Formula, Symmetry, Case, Functional, Cell volume per atom [Å^3/atom], lab value
orthorhombic palladium platinum boride PdPt₅B₂, Immm, -, HSE, 13.4, -
hexagonal ordered Cd₀.₅Zn₀.₅S₀.₅Se₀.₅, P6₃mc, -, GGA-PBEsol, 23.6, -
La2Rh3Hg, R-3m, -, HSE, 20.1, -
monoclinic CaI₂O₂Sr₂, C2/m, -, GGA-PBEsol, 26.1, -
monoclinic ordered Mg₀.₁Cd₀.₃Zn₀.₆S, Pm, -, HSE, 21.8, -
Ti2Mo2C3, R-3m, -, PET-OMat-S (machine-learned potential), 11.5, -
orthorhombic ordered Ba₀.₅Sr₀.₅ZrO₃, Amm2, -, GGA-PBEsol, 14.4, -
tetragonal nickel niobium germanide Ni₂NbGe₂, I4/mmm, -, HSE, 13.8, -
monoclinic In₄N₃P, Cm, (001) plane strained biaxially by +2.4%, GGA-PBEsol, 18.0, -
V2FeNi3, P4/mmm, -, HSE, 11.6, -
tetragonal barium lead ruthenium germanide BaPbRuGe₂, I4mm, -, r²SCAN+rVV10, 23.6, -
cubic lead chromium tungsten oxide Pb₂CrWO₆, Fm3̄m, uniaxial strain ∥ [110]: -1.6%, r²SCAN, 12.3, -
monoclinic Mo-Ni compound Mo₅Ni₂, C2/m, -, r²SCAN, 14.3, -
rhombohedral Ge₃H₃O₆Sc, R3m, 6 GPa, PET-OMAD-S (machine-learned potential), 11.5, -
tetragonal barium rhodium boride BaRh₂B₂, I4/mmm, -, DFT-LDA, 16.6, volume 17.24 Å³/atom (diffraction)
FeSi2, Fm-3m, +0.5% biaxial strain in the (111) plane, MACE-MPA-0 (machine-learned potential), 13.2, unstrained FeSi2 (P4/mmm): volume 12.88 Å³/atom (diffraction)
tetragonal GeMnO₂, P4/nmm, -, r²SCAN+rVV10, 13.3, -
orthorhombic beryllium cadmium zinc selenide BeCdZnSe₃, Imm2, uniaxial strain ∥ [010]: -3.6%, GGA-PBEsol, 21.8, -
tetragonal BaGePRu₂, I4mm, -, HSE, 20.2, -
orthorhombic vanadium nickel silicide VNiSi, Pnma, (010) plane strained biaxially by -2%, PET-OMat-S (machine-learned potential), 12.0, -
triclinic C₃₁H₂₇NO, P1, -, CHGNet 0.3.0+D3(BJ) (machine-learned potential), 8.7, "volume 9.54 Å³/atom (293 K, diffraction)"
trigonal Co-Au-Cu-Bi compound CoAuCuBi₃, P3̄m1, -, MACE-MPA-0 (machine-learned potential), 22.5, -
triclinic Lu-Pd-Au compound LuPd₃Au, P1, ordered P1 structure with 44% unlike-atom pairs, GGA-PBEsol, 16.6, -
Nb3W4Mo, I4/mmm, at 10 GPa, SOGGA, 15.6, -